CsAcSSe [R3m, rhombohedral] by SevenNet-l3i5+D3(BJ) (machine-learned potential) -> elastic constant C44 12.39 GPa, transverse speed of sound in a polycrystal 1.576 km/s, elastic Debye temperature 159.6 K
Pd3CuGa2 [P4/mmm, tetragonal] by DFT-PBEsol -> lowest optical phonon at the zone centre (negative if imaginary) 65.43 cm⁻¹
Al5P4Sb [Cm] by MACE-MPA-0 (machine-learned potential) -> bulk modulus 87 GPa
Be2HgSSe2 [Cmc21, orthorhombic] by r2SCAN+rVV10 (remark: doubtful: it includes the strain energy of another functional's geometry) -> formation energy -0.75 eV per atom
TiHf2CN2 [I4mm], on the lattice of TiNb2CN2 by DFT-HSE06 -> calculated band gap 0.00 eV
B2 YAu by DFT-PBEsol -> density of states within about 0.4 eV of the Fermi level 0.688 states/eV per atom, shear modulus (Hill average) 34.06 GPa, Young's modulus (Hill average) 91.39 GPa, elastic constant C11 135.2 GPa, elastic constant C12 76.61 GPa, elastic constant C44 37.68 GPa
CaPb2Br6 [C2/m, monoclinic] by DFT-r2SCAN (remark: doubtful: it includes the strain energy of another functional's geometry) -> formation energy -1.60 eV per atom
Na2Be2PAs [P-6m2, hexagonal] by PET-OMat-S (machine-learned potential) (remark: without LO-TO splitting) -> highest zone-center phonon 614 cm⁻¹
Zr3AuZn2 [P4/mmm] by MACE-MPA-0 (machine-learned potential) -> lowest optical phonon at the zone centre (negative if imaginary) 63.87 cm⁻¹
PtPd6Ag [Fm-3m, cubic], on the lattice of PtPd6Cu by DFT-PBEsol -> phonon-limited resistivity at 300 K 8.2 μΩ cm
Ta2TiNb3 [R-3m, rhombohedral] by WC (remark: doubtful: it includes the strain energy of another functional's geometry) -> formation energy 0.12 eV per atom
ZrS [P-62m, hexagonal] by DFT-PBEsol -> volume 19.2 Å³ per atom; vs experiment: ZrS (P4/nmm): volume = 19.88 Å³/atom (diffraction)
Ga3PAsSb [C222] by PET-OMat-S (machine-learned potential) -> bulk modulus 57 GPa
Zr3IrNi2Zn3 [P-62m, hexagonal] by DFT-r2SCAN -> phonon-limited resistivity at 300 K 58.0 μΩ cm
V3Cu [Cmmm], at 5 GPa by PET-OMat-S (machine-learned potential) -> volume 12.7 Å³ per atom
TiAg2Zn [I4/mmm, tetragonal] by PET-OMAD-S (machine-learned potential) -> lowest optical phonon at the zone centre (negative if imaginary) 118.1 cm⁻¹
Ga2O3 [R-3, rhombohedral] by PET-OMat-S+D3(BJ) (machine-learned potential) -> volume 10.4 Å³ per atom; vs experiment: Ga2O3 (C2/m): volume = 10.44 Å³/atom (273 K, diffraction)
NaCd2GaSe4 [I-4, tetragonal] by PET-OMat-S (machine-learned potential) -> lowest optical phonon at the zone centre (negative if imaginary) 44.72 cm⁻¹
V3Ta2TiC6 [P4mm, tetragonal] by SevenNet-0 (machine-learned potential) -> formation energy -0.60 eV per atom
Rb2CuAuO4 [Amm2, orthorhombic] by SevenNet-l3i5 (machine-learned potential) -> bulk modulus 32 GPa
Al3PAs2 [P3m1, trigonal] by DFT (LDA) -> hole mass (harmonic mean over directions) 0.278 m_e, shear modulus (Hill average) 43.10 GPa, Young's modulus (Hill average) 109.7 GPa, elastic constant C11 146.4 GPa, elastic constant C12 52.02 GPa
TiMo2Ir [F-43m, cubic] by MACE-MPA-0 (machine-learned potential) -> longitudinal speed of sound in a polycrystal 5.509 km/s, transverse speed of sound in a polycrystal 2.522 km/s, elastic Debye temperature 340.7 K
WCuAl2 [P4/mmm] by LAK -> volume 14.2 Å³ per atom
CdZn4S2Te3 [R3m, rhombohedral] by WC -> hole mass (harmonic mean over directions) 0.212 m_e